At the PBE+D3(BJ) level, InSbSe3 in R3m shows a theoretical smallest direct gap of 0.525 eV. Measurements on InSbSe3 (Pnma) find a band gap of 0.92 eV (optical measurement).

According to GGA-PBEsol, the (010) surface of Mg3ZnO4 in C2/m (4.5 Å film) has a theoretical smallest direct gap of 0.712 eV.

At the HSE06@PBE level, Zn₃SO₂(110) in Cmc2₁ (5.1 Å thick film) shows a theoretical smallest direct gap of 3.574 eV.

According to HSE06@PBE, rocksalt PbS(110) (12.5 Å thick film) has a theoretical smallest direct gap of 1.556 eV. Experiment gives bulk PbS (rocksalt, Fm-3m) a smallest direct gap of 0.41 eV (300 K, direct).

According to GGA-PBEsol, In₃AlGaP₅ in Cm has a theoretical smallest direct gap of 1.116 eV.

According to HSE06@PBE, the (001) surface of GeSnO4 in P21/c (5.1 Å film) has a theoretical smallest direct gap of 2.646 eV.

According to HSE06@PBE, the (0001) surface of alpha-Ga2O3 in R-3c (6.8 Å film) has a theoretical smallest direct gap of 4.545 eV. Measurements on bulk Ga2O3 (α (corundum), R-3c) find a smallest direct gap of 5.3 eV.

At the HSE06@PBE level, Sn₇S₂Se₅(110) in C2/m (8.1 Å thick film) shows a theoretical smallest direct gap of 1.500 eV.

According to r²SCAN, a 2D sheet of Bi₂Te₂Se in R3̄m (1-layer slab) has a theoretical smallest direct gap of 1.491 eV. As measured, bulk Bi2Te2Se (tetradymite, rhombohedral, R-3m) has a band gap of 0.26 eV (powder, 300 K, diffuse reflectance FT-IR).

According to GGA-PBE, wurtzite AlN(101̄0) in P6₃mc (13.5 Å thick film) has a theoretical smallest direct gap of 2.937 eV. Measurements on bulk AlN (2H, P63mc) find a band gap of 6.2 eV (300 K).

At the r²SCAN level, triclinic RuP₄(001) (11.7 Å thick film) shows a theoretical smallest direct gap of 0.502 eV. In experiments on bulk RuP4 (h, triclinic, P-1), the band gap is 0.64 eV (powder, 400 to 550 K, thermal gap, twice the resistivity activation energy, resistivity vs temperature).

At the HSE06@PBE level, beta-InGaO₃ shows a theoretical smallest direct gap of 3.428 eV. In the lab, it shows a band gap of 3.3 eV (β-Ga2O3 type, approximate).

According to HSE, CaMoO₄(001) in I4₁/a (8.3 Å thick film) has a theoretical smallest direct gap of 4.872 eV. In the lab, bulk CaMoO4 (I41/a) shows a band gap of 3.87 eV (powder, optical band gap).

According to HSE06@PBE, 1T-SnSSe has a theoretical smallest direct gap of 2.001 eV.

According to r²SCAN, the (11-20) surface of SrCa4S5 in R-3m (4.0 Å film) has a theoretical smallest direct gap of 3.341 eV.

According to HSE06+D3(BJ)-ATM, chalcopyrite NaPN₂(110) (10.5 Å thick film) has a theoretical smallest direct gap of 4.602 eV.